Computed values

Formula & Symmetry & Case & Method & Remark & Result & experiment \\
\hline
rocksalt indium monoselenide & Fm-3m, #225 & (001) plane strained biaxially by +2.25% & TPSS & doubtful: the k-mesh, or the interpolation on it, may be too coarse & volume 26.1 Å³/atom & - \\
orthorhombic CsSnBr3 & Pnma & - & PET-OMat-S (machine-learned potential) & - & lowest optical phonon at the zone centre (negative if imaginary) -25.26 cm⁻¹ & - \\
CaIn$_2$PbBr$_6$ & R3, #146 & -3% [0001] uniaxial strain & r²SCAN & - & lowest optical phonon at the zone centre (negative if imaginary) 30.45 cm⁻¹; mean electronic relative permittivity 4.039; long-wavelength refractive index (mean over directions) 2.010; birefringence (extraordinary less ordinary index) -0.058 & - \\
NbPd & Pmma, #51 & constrained to the VPd lattice & GGA-PBEsol & - & mean distance to the nearest neighbour 2.647 Å; mean distance from the Nb site to its 12 nearest neighbours 2.686 Å & - \\
Ti$_3$Cu$_4$ & I4/mmm, #139 & +1% [001] uniaxial strain & PBEsol+DMFT & - & computed band gap 0.00 eV & - \\
GeSi3C4 & P-4m2 & - & GGA-PBEsol & - & energy of formation -0.11 eV/atom & - \\
layered hexagonal MgMoN$_2$ & - & +1% [0001] uniaxial strain & HSE & - & computed smallest direct gap 2.435 eV & - \\
Ga$_2$BSb$_3$ & P3m1, #156 & - & PET-OMAD-S (machine-learned potential) & - & bulk modulus 60 GPa & - \\
Ag$_2$Cu$_3$ & R-3m, #166 & - & DFT-LDA & - & density of states within about 0.2 eV of the Fermi level 0.266 states/eV per atom & - \\
Na$_3$AuO & Pm-3m, #221 & - & GGA-PBEsol & doubtful & mean electronic relative permittivity 6.458; long-wavelength refractive index (mean over directions) 2.541 & - \\
In$_4$GaP$_3$Sb$_2$ & R3m, #160 & (11-20) plane strained biaxially by -0.8% & r²SCAN & - & strain normal to the (11-20) plane 0.649 % & - \\
titanium aluminide & P4/mmm, #123 & - & DFT-LDA & doubtful: it includes the strain energy of another functional's geometry & energy of formation -0.11 eV/atom & TiAl (L10 (γ), P4/mmm): formation enthalpy -75.3 kJ/mol (298 K) \\
SrBeSi$_2$As$_4$ & I-4, #82 & - & GGA-PBEsol & doubtful: it relaxed to a cell whose proportions differ from the given one's by over 8% & volume 21.7 Å³/atom & - \\
orthorhombic barium disilicide & - & - & CHGNet 0.3.0 (machine-learned potential) & - & volume 29.5 Å³/atom & volume 29.03 Å³/atom (diffraction) \\
Mg$_2$SiGeSb$_4$ & I-4, #82 & - & AM05 & doubtful & mean electron mass 0.37 m_e & - \\
TaMo$_3$ & Fm-3m, #225 & - & MACE-MPA-0 (machine-learned potential) & without LO-TO splitting & top optical phonon 222 cm-1 & - \\
Ga$_3$AlPN$_3$ & Pm, #6 & +0.8% [100] uniaxial strain & HISS & - & computed smallest direct gap 1.332 eV; energy relative to the unstrained cell 0.820 meV/atom; uniaxial stress, positive in tension 2.569 GPa & - \\
BeCuGaSe3 & Cm & - & GGA-PBEsol & - & shear modulus (Hill average) 36.39 GPa; Young's modulus (Hill average) 93.68 GPa; Poisson's ratio (Hill average) 0.287; longitudinal speed of sound in a polycrystal 4.798 km/s; transverse speed of sound in a polycrystal 2.622 km/s & - \\
CsAuC$_2$ & P4/mmm, #123 & - & B3LYP+SOC & - & volume 32.0 Å³/atom & - \\
PdSe$_2$I$_6$ & P-1, #2 & pressurized to 4 GPa & rVV10 & - & volume 31.3 Å³/atom & - \\
Y2Fe4Si3Ge & Amm2 & +1.2% biaxial strain in the (001) plane & HSE & - & density of states within about 0.2 eV of the Fermi level 0.351 states/eV per atom; energy relative to the unstrained cell 4.618 meV/atom; mean in-plane stress, positive in tension 4.163 GPa & - \\
Pt$_4$Al$_7$Sn & P-43m, #215 & - & r²SCAN & - & shear modulus (Hill average) 41.59 GPa; Young's modulus (Hill average) 113.6 GPa; highest zone-centre vibration of the computed cell 315.1 cm⁻¹; energy of mixing from PtSn2 and PtAl2 in the Fm-3m structure 14.43 meV/atom; Poisson's ratio (Hill average) 0.366; longitudinal speed of sound in a polycrystal 4.814 km/s & - \\
Ca$_2$CuO$_2$Br & R-3m, #166 & - & TPSS & - & computed band gap 2.85 eV & - \\
Ti$_6$SiSn$_2$ & P-62m, #189 & - & r²SCAN & - & density 5.704 g/cm³; mean distance to the nearest neighbour 2.638 Å; lattice constant a 7.178 Å; lattice constant c 3.606 Å; mean distance from the Si site to its 9 nearest neighbours 2.572 Å & - \\
SrV$_2$PdS$_8$ & P-3, #147 & - & GGA-PBEsol & - & mean electron mass 0.62 m_e & - \\
CsRbAg$_2$S$_2$ & P4mm, #99 & - & r²SCAN & - & mean electron mass 0.25 m_e & - \\
AgNCO & Cmcm & - & GW (G0W0 from PBE) & - & computed band gap 3.49 eV & optical gap 4.0 eV (optical) \\
CaCrMnP2 & I-4m2 & - & HSE & doubtful: it relaxed to a cell whose proportions differ from the given one's by over 8% & bulk modulus 38 GPa & - \\
Au$_3$AsS$_4$ & Pmn2$_1$, #31 & - & r2SCAN+D4 & - & energy of formation -0.02 eV/atom & - \\
InBiS$_2$ & C2/m, #12 & pressurized to 4 GPa & optB88-vdW & - & density of states within about 0.4 eV of the Fermi level 0.128 states/eV per atom & - \\
Cu$_5$AgO$_2$ & Cm, #8 & - & GGA-PBEsol & doubtful: the cell and its end members may not have kept one structure & energy of mixing from Ag3O and Cu3O in the P-31m structure 8.766 meV/atom & - \\
MgCu$_2$Sn & Fm-3m, #225 & - & DFT-LDA & - & lowest optical phonon at the zone centre (negative if imaginary) 96.99 cm⁻¹ & - \\